Within HSE, MgO6Ru2 in #136 (remark: without scattering by spins) is found to have a lattice thermal conductivity κa at 300 K (Boltzmann transport, HSE06 hybrid functional) of 18.19 W/(m·K), a κ_lat along the b axis at 300 K from the phonon Boltzmann equation in HSE06 of 18.19 W/(m·K), a c-axis lattice thermal conductivity at 300 K from the Boltzmann transport equation with HSE06 of 22.39 W/(m·K), a directionally averaged lattice thermal conductivity κL of the isotopically pure crystal at 300 K from the HSE06 phonon BTE of 20.04 W/(m·K) and a BTE-calculated κ_latt in the direction of easiest heat flow at 300 K (DFT-HSE06) of 22.39 W/(m·K). Within HSE, scheelite-type praseodymium orthovanadate is found to have a lattice thermal conductivity κa at 300 K (Boltzmann transport, HSE06 hybrid functional) of 6.23 W/(m·K), a κ_lat along the b axis at 300 K from the phonon Boltzmann equation in HSE06 of 6.23 W/(m·K), a c-axis lattice thermal conductivity at 300 K from the Boltzmann transport equation with HSE06 of 4.62 W/(m·K), a HSE06 BTE mean free path Λ50 at 50% thermal conductivity accumulation at 300 K of 27.4 nm, a directionally averaged lattice thermal conductivity κL of the isotopically pure crystal at 300 K from the HSE06 phonon BTE of 5.70 W/(m·K) and a relative contribution of four-phonon processes to the scattering of heat-carrying modes at 300 K, from the Boltzmann transport equation with HSE06 of 4.0 %. Within HSE, SnGe2Si in I-42d is found to have a lattice thermal conductivity κa at 300 K (Boltzmann transport, HSE06 hybrid functional) of 31.46 W/(m·K), a κ_lat along the b axis at 300 K from the phonon Boltzmann equation in HSE06 of 31.46 W/(m·K), a c-axis lattice thermal conductivity at 300 K from the Boltzmann transport equation with HSE06 of 27.20 W/(m·K), a HSE06 BTE mean free path Λ50 at 50% thermal conductivity accumulation at 300 K of 450.1 nm, a directionally averaged lattice thermal conductivity κL of the isotopically pure crystal at 300 K from the HSE06 phonon BTE of 34.40 W/(m·K) and a relative contribution of four-phonon processes to the scattering of heat-carrying modes at 300 K, from the Boltzmann transport equation with HSE06 of 8.2 %. beta-gallium oxide was studied in HSE, where its lattice thermal conductivity κa at 300 K (Boltzmann transport, HSE06 hybrid functional) equals 12.63 W/(m·K), its κ_lat along the b axis at 300 K from the phonon Boltzmann equation in HSE06 equals 20.82 W/(m·K), its c-axis lattice thermal conductivity at 300 K from the Boltzmann transport equation with HSE06 equals 15.71 W/(m·K), its HSE06 BTE mean free path Λ50 at 50% thermal conductivity accumulation at 300 K equals 67.6 nm, its directionally averaged lattice thermal conductivity κL of the isotopically pure crystal at 300 K from the HSE06 phonon BTE equals 16.60 W/(m·K) and its relative contribution of four-phonon processes to the scattering of heat-carrying modes at 300 K, from the Boltzmann transport equation with HSE06 equals 5.1 %. Experimentally, it has a thermal conductivity of 0.2 W/(cm K) (β) and a thermal conductivity of 21 W/(m K) (β). CrF2 (chromium(II) fluoride) in #60 was studied in HSE (remark: without scattering by spins), where its lattice thermal conductivity κa at 300 K (Boltzmann transport, HSE06 hybrid functional) equals 5.22 W/(m·K), its κ_lat along the b axis at 300 K from the phonon Boltzmann equation in HSE06 equals 8.75 W/(m·K), its c-axis lattice thermal conductivity at 300 K from the Boltzmann transport equation with HSE06 equals 1.55 W/(m·K), its directionally averaged lattice thermal conductivity κL of the isotopically pure crystal at 300 K from the HSE06 phonon BTE equals 5.18 W/(m·K) and its BTE-calculated κ_latt in the direction of easiest heat flow at 300 K (DFT-HSE06) equals 8.75 W/(m·K). MnCO3 (manganese carbonate) in #13 was studied in HSE (remark: without scattering by spins), where its lattice thermal conductivity κa at 300 K (Boltzmann transport, HSE06 hybrid functional) equals 3.86 W/(m·K), its κ_lat along the b axis at 300 K from the phonon Boltzmann equation in HSE06 equals 3.50 W/(m·K), its c-axis lattice thermal conductivity at 300 K from the Boltzmann transport equation with HSE06 equals 3.77 W/(m·K), its directionally averaged lattice thermal conductivity κL of the isotopically pure crystal at 300 K from the HSE06 phonon BTE equals 3.78 W/(m·K) and its BTE-calculated κ_latt in the direction of easiest heat flow at 300 K (DFT-HSE06) equals 4.22 W/(m·K). Experimentally, MnCO3 (R-3c) has a thermal conductivity of 3.85 W/(m K) (polycrystal, 97% dense, 304 K, measured on a machined disk). Within HSE, cotunnite HfO2 in Pnma is found to have a lattice thermal conductivity κa at 300 K (Boltzmann transport, HSE06 hybrid functional) of 7.36 W/(m·K), a κ_lat along the b axis at 300 K from the phonon Boltzmann equation in HSE06 of 8.20 W/(m·K), a c-axis lattice thermal conductivity at 300 K from the Boltzmann transport equation with HSE06 of 5.73 W/(m·K), a HSE06 BTE mean free path Λ50 at 50% thermal conductivity accumulation at 300 K of 9.8 nm, a directionally averaged lattice thermal conductivity κL of the isotopically pure crystal at 300 K from the HSE06 phonon BTE of 7.12 W/(m·K) and a relative contribution of four-phonon processes to the scattering of heat-carrying modes at 300 K, from the Boltzmann transport equation with HSE06 of 9.4 %. Experiment gives HfO2 (phase not stated) a thermal conductivity of 1.14 W/(m K) (298 to 698 K) and a thermal conductivity of 1.67 W/(m K) (311 K). Within HSE, GaAl3N4 in Pmn21 is found to have a lattice thermal conductivity κa at 300 K (Boltzmann transport, HSE06 hybrid functional) of 122.72 W/(m·K), a κ_lat along the b axis at 300 K from the phonon Boltzmann equation in HSE06 of 110.36 W/(m·K), a c-axis lattice thermal conductivity at 300 K from the Boltzmann transport equation with HSE06 of 125.35 W/(m·K), a HSE06 BTE mean free path Λ50 at 50% thermal conductivity accumulation at 300 K of 545.7 nm, a directionally averaged lattice thermal conductivity κL of the isotopically pure crystal at 300 K from the HSE06 phonon BTE of 123.95 W/(m·K) and a relative contribution of four-phonon processes to the scattering of heat-carrying modes at 300 K, from the Boltzmann transport equation with HSE06 of 2.0 %.